First-principles data

Q: What does r2SCAN give for MgInZr4N3 (space group P3m1)?
A: The maximum magnetic moment on an individual atom is 0.05 μB, the magnetization is 0.03 T and the spin polarization ratio at the Fermi energy (absolute value) is 35 %.

Task: estimate the r2SCAN result for tetragonal NdRh₂Sb₂ (space group P4/nmm) (remark: 4f moments left out; the magnetic order is undecided).
Answer: maximum magnetic moment on an individual atom 0.36 μB, magnetization 0.04 T, spin polarization ratio at the Fermi energy (absolute value) 3 % and E(lowest non-FM order) − E(FM) -1 meV per magnetic atom

Experiment gives Mn2Si2Th (I4/mmm) an ordered moment of 1.75 μB (tetragonal, for Mn).
Task: estimate the r2SCAN result for tetragonal Mn₂Si₂Th (space group I4/mmm).
Answer: maximum magnetic moment on an individual atom 3.35 μB, magnetization 0.00 T, spin polarization ratio at the Fermi energy (absolute value) 0.0 % and E(lowest non-FM order) − E(FM) -106 meV per magnetic atom

Task: estimate the r2SCAN result for NiIr2Zn (space group P4/mmm) (remark: the magnetic order is undecided).
Answer: maximum magnetic moment on an individual atom 0.79 μB, magnetization 0.33 T, spin polarization ratio at the Fermi energy (absolute value) 5 % and E(lowest non-FM order) − E(FM) 1.9 meV per magnetic atom

Task: estimate the r2SCAN result for hexagonal As₂BMn₃Zr₃ (space group P6̄2m).
Answer: maximum magnetic moment on an individual atom 3.23 μB, magnetization 0.69 T, spin polarization ratio at the Fermi energy (absolute value) 39 % and E(lowest non-FM order) − E(FM) 40 meV per magnetic atom

Task: estimate the r2SCAN result for orthorhombic Al₃Ba (space group Pmmm).
Answer: maximum magnetic moment on an individual atom 0.06 μB, magnetization 0.02 T and spin polarization ratio at the Fermi energy (absolute value) 5 %

In the lab, AuTi (Pmma) shows an ordered moment of 0.15 μB (orthorhombic Pmma, for Ti, neutron diffraction).
Task: estimate the r²SCAN+rVV10 result for B19 AuTi (space group Pmma).
Answer: maximum magnetic moment on an individual atom 0.95 μB, magnetization 0.00 T, spin polarization ratio at the Fermi energy (absolute value) 0.0 % and E(lowest non-FM order) − E(FM) -10 meV per magnetic atom

Q: What does r2SCAN give for orthorhombic Al₄GdNi (space group Cmcm)?
A: The maximum magnetic moment on an individual atom is 7.13 μB, the magnetization is 0.00 T, the spin polarization ratio at the Fermi energy (absolute value) is 0.0 % and the E(lowest non-FM order) − E(FM) is -19 meV per magnetic atom.